DFT results

HSE predicts that indium orthotantalate (Cmmm) has a calculated minimum direct band gap of 3.987 eV. HSE06@PBE gives vacancy-ordered double perovskite rubidium hexabromostannate(IV) (under biaxial strain of +0.5% in the (110) plane) a calculated minimum direct band gap of 2.322 eV. HSE06@PBE predicts that cubic trilithium bismuthide (Fm-3m) has a calculated minimum direct band gap of 1.657 eV. WC+SOC gives a 2D slab of SnZrS4 a calculated minimum direct band gap of 0.841 eV. WC gives fluorite-type barium dichloride (uniaxial strain ε = +0.5% along [001]) a calculated minimum direct band gap of 5.612 eV. GGA-PBEsol gives Ti2ZrHfO8 (C222) ([001] axis strained by +1.6%, remaining dimensions unchanged) a calculated minimum direct band gap of 2.187 eV. r²SCAN predicts that ordered Cd0.5Zn0.5Se (P3m1) has a calculated minimum direct band gap of 1.281 eV. Experiment gives Cd0.5Zn0.5Se (alloy, F-43m) a band gap of 2.1 eV (experimental value quoted from Adachi's 2009 compilation). GW (G0W0 from PBE) predicts that tetragonal potassium metaniobate (uniaxial strain ε = -0.75% along [110]) has a calculated minimum direct band gap of 3.708 eV. HSE gives cubic barium metatitanate (Pm-3m) a calculated minimum direct band gap of 3.167 eV. As measured, it has a band gap of 3.41 eV (thermal gap from high-temperature equilibrium conductivity (above 600 C), conductivity minimum vs PO2). PBE0@PBE predicts that 2H-tungsten(IV) selenide has a calculated minimum direct band gap of 2.842 eV. Experimentally, it has a smallest direct gap of 1.62 eV (300 K, piezoreflectance). HSE06@PBE gives LiZnPS4 (I-4) a calculated minimum direct band gap of 4.192 eV. GGA-PBE predicts that Si2CN4 (Aea2) (-1% biaxial strain in the (001) plane) has a calculated minimum direct band gap of 4.428 eV.